Q: What does GGA-PBEsol give for Ge3Sn3C2 (Cm)?
A: The transverse speed of sound in a polycrystal is 2.565 km/s and the elastic Debye temperature is 313.0 K.

Q: What does GGA-PBEsol give for MgZnSe2 (R-3m)?
A: The elastic constant C33 is 132.2 GPa, the elastic constant C44 is 33.44 GPa, the Poisson's ratio (Hill average) is 0.291, the longitudinal speed of sound in a polycrystal is 4.737 km/s, the transverse speed of sound in a polycrystal is 2.571 km/s and the elastic Debye temperature is 318.4 K.

Task: estimate the GGA-PBEsol result for wurtzite boron monophosphide (+1.6% [11-20] uniaxial strain, lateral dimensions fixed).
Answer: energy relative to the unstrained cell 3.654 meV/atom and uniaxial stress, positive in tension 6.307 GPa

In experiments on LaSO (Cmce), the volume is 19.43 Å³/atom (diffraction).
Q: What does r²SCAN+rVV10 give for LaSO (No. 64)?
A: The volume is 19.3 Å³/atom.

Task: estimate the r²SCAN+D3(BJ) result for ScSn2 (Cmcm).
Answer: formation energy -0.54 eV/atom

Task: estimate the GGA-PBEsol result for ordered GaSb$_{0.5}$As$_{0.5}$ (No. 160) (superlattice with 2/2 periodicity).
Answer: mean lattice thermal conductivity at 300 K 16.74 W/(m K), lattice thermal conductivity across the c axis at 300 K 18.26 W/(m K), lattice thermal conductivity along the c axis at 300 K 13.70 W/(m K) and mean lattice thermal conductivity at 300 K with a single isotope of each element 17.04 W/(m K)

Q: What does r²SCAN+rVV10 give for Mo$_{2}$ReNbSe$_{8}$ (No. 25) (-1.5% biaxial strain parallel to (010))?
A: The lattice constant a is 3.319 Å, the lattice constant b is 12.76 Å, the lattice constant c is 5.702 Å, the density is 7.581 g/cm³, the mean distance to the nearest neighbour is 2.519 Å and the shortest distance from Nb to its first shell of neighbours is 2.557 Å.

Q: What does GGA-PBEsol give for SnPt$_{3}$Ca$_{2}$ (No. 166)?
A: The density of states within about 0.2 eV of the Fermi level is 0.472 states/eV per atom, the shear modulus (Hill average) is 52.35 GPa, the Young's modulus (Hill average) is 137.7 GPa, the elastic constant C11 is 208.1 GPa, the elastic constant C12 is 69.62 GPa and the elastic constant C13 is 84.85 GPa.

Task: estimate the PET-OMat-S (machine-learned potential) result for wurtzite cadmium(II) selenide (No. 186) ((10-10) biaxial strain, ε$_{∥}$ = +2%, ε$_{⊥}$ = 0) (remark: without LO-TO splitting).
Answer: highest zone-center phonon frequency 161 cm-1

Q: What does HSE12s give for Mg$_{3}$CaSe$_{4}$ (No. 8)?
A: The calculated band gap is 3.55 eV.

Q: What does r²SCAN+D3(BJ)+SOC give for Ga$_{4}$NP$_{2}$As (No. 25)?
A: The volume is 18.0 Å³/atom.

Q: What does PBEsol+SOC give for ErKTe$_{2}$ (No. 166)?
A: The net magnetic moment is 0.66 μB/atom.

Task: estimate the Stillinger-Weber (force field) result for cubic zinc(II) selenide (uniaxial strain ε = +0.75% along [110]).
Answer: energy relative to the unstrained cell 0.299 meV/atom and uniaxial stress, positive in tension 0.545 GPa

Task: estimate the DFT-LDA result for AuCd-type PtMo.
Answer: density of states within about 0.2 eV of the Fermi level 0.704 states/eV per atom and mean Fermi velocity 3.840 10⁵ m/s

Q: What does r2SCAN meta-GGA give for GaZn$_{2}$SrGe (No. 107)?
A: The formation energy is -0.45 eV/atom.

Task: estimate the PET-OMat-S (machine-learned potential) result for Sc2In2BN5 (R3m).
Answer: formation energy -0.28 eV/atom

Task: estimate the GGA-PBEsol result for ZnAg$_{2}$SiO$_{4}$ (No. 7) (remark: without LO-TO splitting).
Answer: highest zone-center phonon frequency 900 cm-1

Q: What does r2SCAN meta-GGA give for YLiS$_{2}$ (No. 141)?
A: The static dielectric constant is 22.3.

Task: estimate the GGA-PBEsol result for Pd$_{3}$Nb (No. 69).
Answer: density of states within about 0.4 eV of the Fermi level 0.499 states/eV per atom

Task: estimate the MS1 result for RbZn4P2As (P4/mmm) (remark: doubtful: the gap is so narrow that the bands may be inverted).
Answer: mean electron effective mass 0.19 m_e

Q: What does GGA-PBEsol give for InSr$_{2}$ (No. 139)?
A: The resistivity times mean free path, ρλ (mean over directions) is 18.45 10⁻¹⁶ Ω m², the resistivity times mean free path, ρλ (in the basal plane) is 19.46 10⁻¹⁶ Ω m², the resistivity times mean free path, ρλ (along c) is 16.72 10⁻¹⁶ Ω m², the Poisson's ratio (Hill average) is 0.241, the longitudinal speed of sound in a polycrystal is 3.013 km/s and the transverse speed of sound in a polycrystal is 1.760 km/s.

Task: estimate the MACE-MPA-0 (machine-learned potential) result for CaB2SiO6 (R-3) (remark: without LO-TO splitting).
Answer: highest zone-center phonon frequency 1206 cm-1

Task: estimate the GGA-PBEsol result for sodium ozonide (No. 44).
Answer: density of states within about 0.2 eV of the Fermi level 0.362 states/eV per atom and mean Fermi velocity 2.104 10⁵ m/s

Task: estimate the r²SCAN+D3(BJ)-ATM result for Mg$_{2}$S$_{3}$O (No. 4).
Answer: mean electronic relative permittivity 5.148 and long-wavelength refractive index (mean over directions) 2.269